{"compound": "hexagonal Nb5N6", "space_group": "P63/mcm, hexagonal", "system": "+1.5% biaxial strain in the (11-20) plane", "method": "DFT-LDA", "volume [Å³/atom]": 11, "experimental value": "unstrained Nb5N6 (P63/mcm): volume 11.02 Å³/atom (diffraction)"}
{"compound": "orthorhombic KNa2Cl3", "space_group": "Immm, orthorhombic", "method": "SevenNet-l3i5 (machine-learned potential)", "volume [Å³/atom]": 26}